When orthorhombic CsPbBr3 (Pnma) is calculated with PBE0@PBE, the calculated band gap is 4.45 eV.
We ran HSE06@PBE on a (10-10)-oriented 2H-CSi surface (film thickness: 21.4 Å, termination: H) and found that its calculated band gap is 3.42 eV. When bulk CSi (2H, P63mc) is measured, the band gap is 3.2 eV.
We ran RPBE on a (010)-oriented Ge2NbTi surface (Cmmm) (d_slab = 4.7 Å) and found that its calculated band gap is 0.00 eV.
We ran PBEsol on a (010)-oriented MgO6V2 surface (C2/m) (d_slab = 6.9 Å) and found that its calculated band gap is 2.76 eV.
We ran PBE on a (11-20)-oriented Ba2ClP surface (R-3m) (d_slab = 9.2 Å) and found that its calculated band gap is 1.18 eV.
When a (110)-oriented tetragonal S2Si surface (I-42d) (d_slab = 6.0 Å) is calculated with HSE06@PBE, the calculated band gap is 3.35 eV.
We ran HSE06@PBE on AlAsIn2P2 (Imm2) and found that its calculated band gap is 1.53 eV.
When rock-salt BrLi (Fm-3m) is calculated with GW (G0W0@PBE), the calculated band gap is 7.32 eV. As measured, BrLi (Fm-3m) has a band gap of 7.6 eV (NaCl structure).
When the (110) surface of zinc-blende InSb (F-43m) (18.2 Å film) is calculated with r2SCAN, the calculated band gap is 0.64 eV. When bulk InSb (zinc blende, F-43m) is measured, the band gap is 0.24 eV.
We ran HSE06@PBE on Br2Pb (P4_2/mnm) (remark: doubtful: the step to a band edge, which was taken from another method's bands, may not hold here) and found that its calculated band gap is 3.16 eV. When Br2Pb (Pnma) is measured, the band gap is 4.1 eV (8 K, two-photon excitation spectroscopy).
We ran HSE06@PBE on the (010) surface of GaAlN2 (Pmc21) (5.5 Å film) and found that its calculated band gap is 3.34 eV.
When a (10-10)-oriented CNTi2 surface (R-3m) (d_slab = 5.2 Å) is calculated with r2SCAN, the calculated band gap is 0.00 eV.
We ran PBE on C3GeSi4Sn4 (Cm) and found that its calculated band gap is 0.00 eV.
When a (110)-oriented BiLi surface (P4/mmm) (d_slab = 9.4 Å) is calculated with AM05, the calculated band gap is 0.00 eV. Experimentally, bulk BiLi (P4/mmm) has a band gap of 0 eV (a metal, no gap).
When a (11-20)-oriented HfN2Ta surface (P-6m2) (d_slab = 9.0 Å) is calculated with r2SCAN, the calculated band gap is 0.00 eV.
We ran PW91 on Si4TaTi2V (Pmm2) and found that its calculated band gap is 0.00 eV.
When HfNbSi12Ta4 (I222) is calculated with r2SCAN, the calculated band gap is 0.00 eV.
When BN (P-6m2) is calculated with GLLB-SC, the calculated band gap is 7.24 eV. As measured, it has an optical gap of 6.04 eV (deep-UV cryogenic micro-photoluminescence of the exciton).
When a (100)-oriented AlAs3Ga2 surface (Imm2) (d_slab = 6.0 Å) is calculated with r2SCAN, the calculated band gap is 0.58 eV.
When a sheet of W3MoSTe7 (Pm) (1 layer) is calculated with PBE+D3(BJ), the calculated band gap is 0.00 eV.
We ran HSE06@PBE on a nanosheet of GaInSSe (P3m1) (2L) and found that its calculated band gap is 2.09 eV.
We ran WC on a sheet of W2MoS6 (Cm) (2 layers) and found that its calculated band gap is 1.27 eV.
When a (10-10)-oriented Cd3Se2Te surface (P6_3mc) (d_slab = 7.6 Å) is calculated with r2SCAN, the calculated band gap is 1.46 eV.
We ran LDA on a (110)-oriented slab of Li (thickness ~7 Å, Ca replacing the outermost Li atoms) and found that its calculated band gap is 0.00 eV.